First-principles data

[CHGNet 0.3.0 (machine-learned potential)] 2H-copper(I) aluminate in P63/mmc, -1.5% uniaxial strain along [0001] (remark: without LO-TO splitting): top zone-centre optical mode = 686 1/cm [measured: unstrained CuAlO2 (rhombohedral delafossite, R-3m): highest zone-centre phonon 767.2 cm⁻¹ (Raman spectroscopy)]
[PET-OMat-S (machine-learned potential)] La2TiRuO6 in P4/mmm (remark: without LO-TO splitting): top zone-centre optical mode = 754 1/cm